Simulation summary

crystal; space group; theory; remark; result; experiment
Th3Ge2; P4/mbm, #127; DFT-r2SCAN; -; V/N 26.6 Å^3/atom; volume = 26.51 Å³/atom (diffraction)
NiPdF6; R-3; DFT-PBE; -; "mass density 4.64 g/cm3; energy relative to the most stable decomposition products -52 meV per atom; cohesive energy (E_coh) 3.40 eV atom⁻¹"; -
FeRhSb5Se; P1, #1; DFT-HSE06; -; calculated direct band gap 0.57 eV; -
orthorhombic erbium orthoferrite; -; r2SCAN+U+V (U and V by linear response); 4f moments left out; largest magnetic moment on any atom calculated with r2SCAN+U+V 4.01 μ_B; -